Computed values

Cs<sub>2</sub>RbCrF<sub>6</sub> (Fm-3m) by r²SCAN -> net moment 0.3 μB per atom
Ni<sub>4</sub>Zn (I4/m), (100) surface plane, film thickness 8.3 Å by HSE06 -> net moment 0.7 μB per atom
MnCo<sub>4</sub>Te<sub>6</sub> (R-3) by PBEsol (remark: not the ground state) -> net moment 0.3 μB per atom
Mn<sub>4</sub>RhAu<sub>3</sub>Sb<sub>4</sub> (P-43m) by BEEF-vdW -> net moment 1.5 μB per atom
La3YNi14 (R3m) by r2SCAN+rVV10 -> net moment 0.2 μB per atom
CeP<sub>2</sub> (P2<sub>1</sub>/c), (010) surface plane, film thickness 6.2 Å by PBEsol+SOC -> net moment 0.1 μB per atom
Co<sub>2</sub>C (Pnnm), (001) surface plane, film thickness 4.3 Å by PBEsol -> net moment 0.5 μB per atom
Rh6CoPt2, (100) film, about 11 Å thick (on the ordered crystal's own axes) by PBEsol -> net moment 0.4 μB per atom
Pt<sub>2</sub>NiZn (I4/mmm), (100) surface plane, film thickness 3.9 Å by PBEsol -> net moment 0.0 μB per atom
Gd2Pd4SiGe3 (Amm2) by HSE06 -> net moment 1.4 μB per atom
Sr<sub>2</sub>MnO<sub>3</sub>Cl (P4/nmm), (100) surface plane, film thickness 7.7 Å by r²SCAN -> net moment 0.6 μB per atom
CuNb<sub>2</sub>O<sub>6</sub> (P-1), (100) surface plane, film thickness 14.6 Å by PBEsol+U (remark: not the ground state) -> net moment 0.1 μB per atom
Ba<sub>2</sub>CuP<sub>2</sub>O<sub>8</sub> (C2/m), (001) surface plane, film thickness 13.2 Å by HISS (remark: not the ground state) -> net moment 0.1 μB per atom
HfMn<sub>2</sub>P<sub>2</sub> (I4/mmm), (100) surface plane, film thickness 5.7 Å by HSE06 -> net moment 1.4 μB per atom
W2MoVO8, (010) film, about 10 Å thick (on the ordered crystal's own axes), with S for the outermost O by PBEsol (remark: doubtful: the cells may be in different spin or electronic states, so their differences needn't come from the stated change) -> net moment 0.0 μB per atom
Ca<sub>3</sub>FeN<sub>3</sub> (Cmcm), (010) surface plane, film thickness 9.9 Å by r²SCAN -> net moment 0.4 μB per atom
Fe<sub>2</sub>NiB (Pnma), (100) surface plane, film thickness 7.9 Å by PBEsol -> net moment 1.2 μB per atom
PtNi<sub>2</sub>Cu<sub>3</sub> (Cm), (010) surface plane, film thickness 6.5 Å by HSE03 -> net moment 0.3 μB per atom
EuZnIn (Imm2) by r²SCAN -> net moment 2.4 μB per atom [experiment: EuZnIn (alloy, Imma): saturation moment per atom = 2.333 μB (in a saturating field, 5 K, magnetisation)]
Ta<sub>2</sub>Co<sub>12</sub>AlGa (I4/mmm) by r²SCAN -> net moment 0.7 μB per atom
β-Co, (111) surface plane, film thickness 4.0 Å by HSE06 (remark: doubtful) -> net moment 2.0 μB per atom
FePd<sub>3</sub> (I4/mmm), (100) surface plane, film thickness 5.8 Å by PBEsol -> net moment 1.1 μB per atom
GdLaO<sub>2</sub> (R-3m) by rMS-RPBEl -> net moment 1.7 μB per atom
Mg<sub>4</sub>MnPd<sub>5</sub> (P4/mmm), (110) surface plane, film thickness 6.4 Å by HSE06 (remark: not the ground state) -> net moment 0.5 μB per atom
hcp Ni, (11-20) surface plane, film thickness 7.3 Å by LDA -> net moment 0.7 μB per atom
TaNbCrFe (P4mm), (110) surface plane, film thickness 4.3 Å by r²SCAN -> net moment 0.7 μB per atom
AgCrTe<sub>2</sub> (R-3m), (10-10) surface plane, film thickness 4.5 Å by WC -> net moment 0.8 μB per atom
CrFe<sub>2</sub>Pd<sub>8</sub> (C2/m), (001) surface plane, film thickness 11.6 Å by r2SCAN+rVV10 (remark: not the ground state) -> net moment 1.1 μB per atom
MnIrCoAl (F-43m), (110) surface, 10.3 Å film by PBEsol -> net moment 1.0 μB per atom
Cr<sub>2</sub>InCl<sub>6</sub> (P-31m), (10-11) surface plane, film thickness 12.7 Å by r²SCAN -> net moment 0.8 μB per atom
RhNi<sub>3</sub>, (100)-oriented film, t<sub>film</sub> ≈ 8 Å, surface ∥ parent {0001}_hex, Fe replacing the outermost Ni by HSE06 -> net moment 1.8 μB per atom
Nb<sub>2</sub>Mn<sub>2</sub>FeAl (Cmcm) by MS1 -> net moment 0.6 μB per atom